We ran r2SCAN on RhAlF6 (space group R-3, No. 148) and found that its volume per atom is 11.1 A^3/atom.
When RbGaF4 (space group P4/mmm, No. 123) is calculated with HSE06 (remark: doubtful: two programs disagree under PBEsol), the volume per atom is 15.8 A^3/atom.
When YNi3Cu2 (space group P6/mmm) (+1.5% biaxial strain in the (0001) plane) is calculated with HSE12s+SOC, the volume per atom is 14.1 A^3/atom.
When Ca2Cu2PAs (space group P-6m2, No. 187) ([1-100] axis strained uniaxially by +0.8%) is calculated with PBEsol, the volume per atom is 18.7 A^3/atom.
When K4Pt2Se3S (space group C2, No. 5) is calculated with r²SCAN+SOC, the volume per atom is 26.4 A^3/atom.
When AgGa (space group P-6m2) is calculated with SevenNet-l3i5 (machine-learned potential), the volume per atom is 17.7 A^3/atom. When AgGa (Pm-3m) is measured, the volume is 15.94 Å³/atom (diffraction).
When Ta2Ru2RhCo3 (space group C2/m, No. 12) is calculated with HISS+SOC, the volume per atom is 13.3 A^3/atom.
When HgZn4SeTe4 (space group Cm) is calculated with PBEsol, the volume per atom is 27.9 A^3/atom.
When weberite strontium pyroantimonate is calculated with MACE-MPA-0 (machine-learned potential), the volume per atom is 14.1 A^3/atom.
We ran r2SCAN on BAl2N3 (space group Cc, No. 9) ((100) in-plane biaxial strain of -2%) and found that its volume per atom is 8.5 A^3/atom.
When Sr3BPO3 (space group P63/mmc, No. 194) is calculated with MACE-MPA-0 (machine-learned potential), the volume per atom is 19.1 A^3/atom. Experiment gives Sr3BPO3 (P63/mmc) a volume of 19.02 Å³/atom (diffraction).
We ran PBEsol on ordered Ga0.75Al0.25As (space group P3m1, No. 156) and found that its volume per atom is 22.7 A^3/atom.